DFT results

Formula; Space group; observed; Functional; Result
Ba2SbI; R-3m; -; r2SCAN+rVV10; magnetization M 0.00 μB per atom
vacancy-ordered double perovskite Cs2TiBr6; -; -; r2SCAN+rVV10; "modulus of rigidity 8.3 GPa; Young's modulus E 21.1 GPa"
ZrMn4Si2 (zirconium manganese silicide); P42/mnm; -; r²SCAN; "ρ 6.14 g cm⁻³; energy relative to competing phases 21 meV per atom; energy of cohesion 4.44 eV/atom; density of states at the Fermi level 0.49 per eV per atom"
hexagonal Mn5Si3; P63/mcm; volume = 12.44 Å³/atom (diffraction); r²SCAN; mean atomic volume 12.7 Å3/atom
Ca2PI; R-3m; -; DD-RSH-CAM with spin-orbit coupling; computed DD-RSH-CAM minimum direct gap minus fundamental gap 0.38 eV
Sr2SbI; R-3m; -; r2SCAN+rVV10; "modulus of rigidity 15.9 GPa; Young's modulus E 40 GPa"
Ca2SbBr; R-3m; -; HSE06; computed lowest direct bandgap 1.54 eV
chalcopyrite CuGaS2; -; band gap = 2.5 eV (chalcopyrite); HSE06; computed lowest direct bandgap 2.15 eV